{"formula": "ordered Sn0.5Ge0.5Se2", "sg": "No. 10", "xc": "r²SCAN+D3(BJ)", "theoretical direct band gap [eV]": 0.537}
{"formula": "Bi1 La1 O1 S2", "sg": "No. 129", "experiment": "band gap = 1.0 eV (tetragonal layered, CeOBiS2 type, powder, diffuse reflectance)", "xc": "HSE06@PBE", "theoretical direct band gap [eV]": 1.265}
{"formula": "(100)-oriented Ag1 Te2 Y1 surface", "sg": "No. 113", "case": "thickness t = 6.9 Å", "xc": "HSE06@PBE", "theoretical direct band gap [eV]": 2.077}
{"formula": "ordered Sn0.5Ge0.5Se", "sg": "No. 26", "case": "atomically thin sheet, 3L", "xc": "HSE06@PBE", "theoretical direct band gap [eV]": 1.249}
{"formula": "(100)-oriented Al1 In1 Se4 Tl2 surface", "sg": "No. 121", "case": "thickness t = 8.0 Å", "xc": "rev-vdW-DF2", "theoretical direct band gap [eV]": 1.122}
{"formula": "Ge3N4", "case": "(0001) film, about 8 Å thick, with Sb for the outermost N", "xc": "PBE0@PBE", "theoretical direct band gap [eV]": 1.931}
{"formula": "(110)-oriented B1 strontium sulfide surface", "case": "thickness t = 12.7 Å", "experiment": "bulk SrS (NaCl type, Fm-3m): smallest direct gap = 4.83 eV (single crystal, 2 K, direct gap at X point)", "xc": "SCAN", "theoretical direct band gap [eV]": 2.662}
{"formula": "(010)-oriented Al1 Ga1 In1 P3 surface", "sg": "No. 44", "case": "thickness t = 8.0 Å", "xc": "HSE06@PBE", "theoretical direct band gap [eV]": 2.344}
{"formula": "(11-20)-oriented Al2 N1 P1 surface", "sg": "No. 156", "case": "thickness t = 8.7 Å", "xc": "hybrid DFT (HSE06)", "theoretical direct band gap [eV]": 1.956}
{"formula": "alpha-quartz germanium dioxide", "sg": "No. 154", "experiment": "band gap = 6.6 eV (hexagonal, quartz type)", "xc": "HSE06@PBE", "theoretical direct band gap [eV]": 5.104}
{"formula": "ordered MoS1.5Se0.5", "sg": "No. 12", "xc": "PBE+D3(BJ)", "theoretical direct band gap [eV]": 1.387}
{"formula": "(100)-oriented matlockite-type BaFCl surface", "sg": "No. 129", "case": "thickness t = 8.7 Å", "xc": "DFT (PBEsol)", "theoretical direct band gap [eV]": 5.208}
{"formula": "(11-20)-oriented ordered Cd0.5Zn0.5S surface", "sg": "No. 160", "case": "thickness t = 8.0 Å", "xc": "HSE06@PBE", "theoretical direct band gap [eV]": 2.934}
{"formula": "(11-20)-oriented Al2 As2 Ga1 P1 surface", "sg": "No. 156", "case": "thickness t = 5.9 Å", "xc": "PBEsol+D3(BJ)", "theoretical direct band gap [eV]": 0.491}
{"formula": "1T-SnSSe", "xc": "rev-vdW-DF2", "theoretical direct band gap [eV]": 1.082}
{"formula": "CuPt-ordered GaP0.5As0.5", "experiment": "GaP0.5As0.5 (alloy, F-43m): smallest direct gap = 2.04 eV (polycrystal, 1e+17 carriers per cm³, 300 K, electroreflectance)", "xc": "DFT-LDA", "theoretical direct band gap [eV]": 0.992}
{"formula": "(11-20)-oriented ordered In0.5Ga0.5N surface", "sg": "No. 160", "case": "thickness t = 8.5 Å", "experiment": "In0.5Ga0.5N (alloy, wurtzite, P63mc): band gap = 1.75 eV (film, 295 K, optical absorption)", "xc": "DFT (r2SCAN)", "theoretical direct band gap [eV]": 0.853}
{"formula": "(110)-oriented ordered Ge0.5Si0.5O2 surface", "sg": "No. 109", "case": "thickness t = 6.5 Å", "xc": "DFT (PBE)", "theoretical direct band gap [eV]": 3.057}
{"formula": "(0001)-oriented corundum-type gallium oxide surface", "case": "thickness t = 4.5 Å", "experiment": "bulk Ga2O3 (α (corundum), R-3c): smallest direct gap = 5.3 eV", "xc": "BLYP", "theoretical direct band gap [eV]": 2.436}
{"formula": "Al1 As3 Ga1 In1", "sg": "No. 44", "xc": "hybrid DFT (HSE06)", "theoretical direct band gap [eV]": 1.065}
{"formula": "alpha-quartz SiO2", "sg": "P3221", "case": "(0001) surface, 9.1 Å film", "experiment": "bulk SiO2 (P42/mnm): optical gap = 8.75 eV (single crystal, 290 K, optical absorption threshold)", "xc": "DFT (PBE)", "theoretical direct band gap [eV]": 3.876}
{"formula": "(10-10)-oriented Mg2 S3 Se3 Sn1 Zn3 surface", "sg": "No. 157", "case": "thickness t = 18.1 Å", "xc": "HSE06@PBE", "theoretical direct band gap [eV]": 1.940}
{"formula": "Hf1 S1 Se1", "sg": "No. 156", "case": "atomically thin sheet, 2L", "xc": "LAK", "theoretical direct band gap [eV]": 2.103}
{"formula": "sodium tetraselenophosphate (Na3PSe4)", "sg": "No. 114", "xc": "DFT (PBE)", "theoretical direct band gap [eV]": 1.116}
{"formula": "Bi4 Ge1 Sn1 Te8", "sg": "No. 8", "case": "atomically thin sheet, 1-layer", "xc": "PBE0@PBE", "theoretical direct band gap [eV]": 1.321}
{"formula": "Al4 As4 Ga1 Sb1", "sg": "No. 160", "xc": "DFT (PBE)", "theoretical direct band gap [eV]": 0.701}
{"formula": "(001)-oriented Mg1 Nb1 O6 Ta1 surface", "sg": "No. 113", "case": "thickness t = 9.2 Å", "xc": "hybrid DFT (HSE06)", "theoretical direct band gap [eV]": 3.308}
{"formula": "SnSb2Te4", "sg": "R-3m", "xc": "hybrid DFT (HSE06)", "theoretical direct band gap [eV]": 0.441}
{"formula": "paraguanajuatite (bismuth selenide)", "experiment": "band gap = 0.27 eV (tetradymite, 298 K)", "xc": "HSE06@PBE", "theoretical direct band gap [eV]": 0.509}
{"formula": "antimonselite (antimony selenide)", "experiment": "smallest direct gap = 1.17 eV (orthorhombic, 298 K)", "xc": "PBE0@PBE", "theoretical direct band gap [eV]": 1.890}
{"formula": "(11-20)-oriented Al1 Ga1 N1 P1 surface", "sg": "No. 160", "case": "thickness t = 3.5 Å", "xc": "PBE+D3(BJ)", "theoretical direct band gap [eV]": 2.663}
{"formula": "S2 Se1 Zn3", "sg": "No. 44", "xc": "PBE+D4", "theoretical direct band gap [eV]": 1.790}